{"formula": "Zn₂GeS₄(110)", "sg": "I-4", "xc": "r²SCAN", "surface energy γ [J m⁻²]": 0.7}
{"formula": "Ca₂Ta₂O₇ (calcium pyrotantalate)", "sg": "Cmcm", "xc": "GW (G0W0@HSE06)", "computed energy band gap [eV]": 5.4}
{"formula": "Mg₂Al₂Se₄S", "sg": "P-3m1", "xc": "diffusion Monte Carlo on cohesion (with LDA's fixed nodes, against r2SCAN)", "change in cohesive energy on going from DFT to diffusion QMC [eV atom⁻¹]": 0.08}
{"formula": "BeFeTe2", "sg": "P-4m2", "case": "(112) surface", "xc": "r2SCAN+rVV10", "surface energy γ [J m⁻²]": 0.6}
{"formula": "LiCu₄Se₄", "sg": "R-3m", "case": "without spin polarization", "xc": "r²SCAN", "V/N [Å^3/atom]": 19}
{"formula": "AgZn₂AlTe₄", "sg": "I-42m", "xc": "derived from AFQMC on cohesion (with the RPA's size correction)", "correlation part of the cohesive energy [eV atom⁻¹]": 1.29}
{"formula": "Na2CuO2", "sg": "Cmc21", "xc": "r²SCAN", "computed smallest direct band-gap energy E_g,dir [eV]": 1.48}
{"formula": "G-phase Hf₆Co₇Al₁₆", "xc": "r2SCAN+DMFT at 600 K with a fixed double counting, paramagnetic", "charge gap of the paramagnetic DMFT solution [eV]": 0.0, "correlation-induced mass enhancement calculated with DMFT": 1.16, "maximum instantaneous local moment along a single axis (DMFT) [μ_B]": 1.33, "maximum single-axis long-lived local moment of the paramagnetic phase from DMFT [μ_B]": 0.19}
{"formula": "gamma-In2Se3", "sg": "P61", "lab value": "band gap 1.81 eV (γ)", "xc": "HSE", "computed smallest direct band-gap energy E_g,dir [eV]": 1.95, "computed band gap with SOC [eV]": 1.86}
{"formula": "FeTa2O6", "sg": "P42/mnm", "xc": "r²SCAN", "ΔH_f [eV atom⁻¹]": -2.7}
{"formula": "Y2In", "sg": "P63/mmc", "xc": "r²SCAN", "shear modulus G [GPa]": 30, "Young's modulus (Y) [GPa]": 77}
{"formula": "Fe₆CoSi", "sg": "P4/mmm", "xc": "r²SCAN", "r²SCAN-calculated μ_0M_s [T]": 2.17, "magnetic anisotropy field μ₀H_K calculated self-consistently with r²SCAN [T]": 0.3, "theoretical limit of the maximum energy product (self-consistent r2SCAN) [kJ/m³]": 491, "magnetic hardness parameter κ (self-consistent r2SCAN)": 0.28}
{"formula": "Ti₄NbTe₈", "sg": "C2/m", "xc": "r2SCAN+rVV10", "ΔH_f [eV atom⁻¹]": -0.8}
{"formula": "B1 scandium monosulfide", "lab value": "volume 17.23 Å³/atom (diffraction)", "xc": "r2SCAN+rVV10", "V/N [Å^3/atom]": 18}
{"formula": "Y₂Co₃P₄", "sg": "Cmce", "xc": "r²SCAN", "ρ_calc [g/cm^3]": 6.04, "E_hull (compound itself excluded from the hull) [meV per atom]": 232, "cohesion energy [eV atom⁻¹]": 4.86, "density of states at the Fermi energy [per eV per atom]": 0.31}
{"formula": "RbCuZrS₃", "sg": "Cmcm", "lab value": "band gap 1.44 eV (diffuse reflectance)", "xc": "r2SCANh", "computed smallest direct band-gap energy E_g,dir [eV]": 1.46, "computed band gap with SOC [eV]": 1.46, "ρ_calc [g/cm^3]": 4.10, "E_hull (compound itself excluded from the hull) [meV per atom]": -108}